Cs2ThCl6 (Fm-3m)
functional: r²SCAN+rVV10
cell volume per atom: 33.3 Å^3/atom
measured: Cs2ThCl6 (P-3m1): volume = 33.68 Å³/atom (diffraction)

CdZnHg2STe3 (Amm2)
functional: Stillinger-Weber (force field)
cell volume per atom: 30.0 Å^3/atom

TaNbAu4 (Cmmm)
functional: HSE12s
cell volume per atom: 17.1 Å^3/atom

CsCl-type CaPd (Pm-3m)
functional: DFT (PBEsol)
cell volume per atom: 20.9 Å^3/atom

BaS2O (Aea2)
functional: DFT (PBEsol)
cell volume per atom: 25.9 Å^3/atom

NiGaF6 (R-3)
functional: r2SCAN meta-GGA
cell volume per atom: 11.4 Å^3/atom

CsRbMg4Hg4As6 (Fmmm)
functional: HSE06 hybrid DFT
cell volume per atom: 27.2 Å^3/atom

Pb4SnSe5 (C2/m)
functional: PET-MAD-S 1.6 (machine-learned potential)
cell volume per atom: 29.2 Å^3/atom

IrPd8 (I4/mmm)
functional: SevenNet-0 (machine-learned potential)
cell volume per atom: 15.4 Å^3/atom

TlSeO2F (P21/m)
functional: HSE06 hybrid DFT
cell volume per atom: 21.5 Å^3/atom

MnBiSe2Br (Pnma)
functional: DFT (PBEsol)
remark: not the ground state
cell volume per atom: 24.8 Å^3/atom

Pu2Pd2In (P4/mbm)
functional: PET-OMat-S (machine-learned potential)
remark: not the ground state
cell volume per atom: 22.8 Å^3/atom

Cs2KRbTe6 (Cm)
functional: r2SCAN meta-GGA
cell volume per atom: 43.7 Å^3/atom

Al3N2P (Cmc21)
functional: HSE06 hybrid DFT
cell volume per atom: 12.9 Å^3/atom

ullmannite-type IrBiTe
functional: r2SCAN meta-GGA
cell volume per atom: 23.6 Å^3/atom

CdPbAsSb (Cm)
functional: r2SCAN meta-GGA
cell volume per atom: 33.0 Å^3/atom